compound & space group & system & method & remark & highest zone-center phonon frequency [cm⁻¹] & lab value \\
\hline
wurtzite aluminum antimonide & - & - & GGA-PBEsol & without LO-TO splitting & 320 & AlSb (F-43m): highest zone-centre phonon = 319 cm⁻¹ (infrared reststrahlen reflectivity) \\
Th2Al & I4/mcm & - & GGA-PBEsol & without LO-TO splitting & 277 & - \\
trigonal tellurium & - & -0.8% [1$\bar{1}$00] uniaxial strain & revPBE & doubtful: the differences between the cells may be largely numerical noise or rounding; without LO-TO splitting & 138 & unstrained Te (P3121): highest zone-centre phonon = 141.2 cm⁻¹ (powder, Raman) \\
MgHgI4 & P-4m2 & - & PBE+D3(BJ) & without LO-TO splitting & 300 & - \\
aluminium oxychloride & Pmmn & -2% [100] uniaxial strain & MACE-MPA-0+D3(BJ) (machine-learned potential) & without LO-TO splitting & 768 & - \\
niobium phosphide & I4$_1$md & biaxially strained by +0.75% in the (100) plane & PET-MAD-S 1.6 (machine-learned potential) & without LO-TO splitting & 355 & unstrained NbP (non-centrosymmetric body-centred tetragonal (NbAs type), I41md): highest zone-centre phonon = 389.2 cm⁻¹ (single crystal, 300 K, polarized micro-Raman) \\
LaAl$_7$N$_8$ & P4/mmm & - & PET-OMat-S (machine-learned potential) & without LO-TO splitting & 883 & - \\
Na$_2$V$_3$S$_6$Te & P$\bar{6}$2m & - & PET-MAD-S 1.6 (machine-learned potential) & without LO-TO splitting & 464 & - \\
vacancy-ordered double perovskite PtRb₂Cl₆ & Fm-3m, #225 & on the lattice of Cs2PtCl6 & GGA-PBEsol & without LO-TO splitting & 334 & - \\
NaCl-type strontium oxide & - & at 20 GPa & GGA-PBE & without LO-TO splitting & 298 & SrO (Fm-3m) at ambient pressure: highest zone-centre phonon = 224.2 cm⁻¹ (TO mode) \\
zirconium disulfide & Fm$\bar{3}$m & - & GGA-PBE & without LO-TO splitting & 257 & ZrS2 (1T trigonal, P-3m1): highest zone-centre phonon = 334 cm⁻¹ (300 K, micro-Raman spectroscopy) \\
hexagonal ThCs₂F₆ & P-62m, #189 & - & r²SCAN & without LO-TO splitting & 441 & - \\
InGaN$_2$ & P$\bar{4}$m2 & - & r²SCAN & without LO-TO splitting & 627 & - \\
wurtzite cadmium oxide & - & - & PET-OMat-S (machine-learned potential) & without LO-TO splitting & 428 & CdO (rocksalt, Fm-3m): highest zone-centre phonon = 262 cm⁻¹ (infrared measurements) \\
CdZnO$_2$ & P$\bar{4}$m2 & - & PET-MAD-S 1.6 (machine-learned potential) & without LO-TO splitting & 503 & - \\
MgCuO2 & P-6m2 & - & MACE-MPA-0 (machine-learned potential) & without LO-TO splitting & 496 & - \\
In$_2$AlP$_2$Sb & Imm2 & - & r²SCAN & without LO-TO splitting & 373 & - \\
NaSb & P4/mmm & - & GGA-PBEsol & without LO-TO splitting & 184 & - \\
cadmium metaarsenate & P$\bar{3}$1m & under biaxial strain of +3% in the (0001) plane, other dimensions fixed & GGA-PBEsol & without LO-TO splitting & 686 & - \\
glaserite-type K3NaSe2O8 & P-3m1 & -3% uniaxial strain along [1-100] & GGA-PBEsol & without LO-TO splitting & 905 & - \\
In$_2$AlPSb$_2$ & P3m1 & constrained to the In$_2$GaPSb$_2$ lattice & GGA-PBE & without LO-TO splitting & 310 & - \\
FeOCl-type titanium nitride bromide & - & biaxially strained by +1.5% in the (001) plane & PET-OMAD-S+D3(BJ) (machine-learned potential) & without LO-TO splitting & 606 & - \\
Ag3In3N2Bi2 & P4mm & - & PET-OMat-S (machine-learned potential) & without LO-TO splitting & 352 & - \\
Pt$_2$GeSi & P2$_1$ & - & PET-OMat-S (machine-learned potential) & without LO-TO splitting & 362 & - \\